Ga2AsBi in P-4m2, tetragonal | DFT-PBEsol | volume: 27.1 Å³ per atom
B33 CuZr | PET-MAD-S 1.6 (machine-learned potential) | volume: 17.5 Å³ per atom
3C-SiC in F-43m | DFT-PBEsol | volume: 10.5 Å³ per atom [experimental value: volume = 10.35 Å³/atom (diffraction)]
SiSn in P63mc, hexagonal, -1% [1-100] uniaxial strain | PET-MAD-S 1.6 (machine-learned potential) | volume: 27.3 Å³ per atom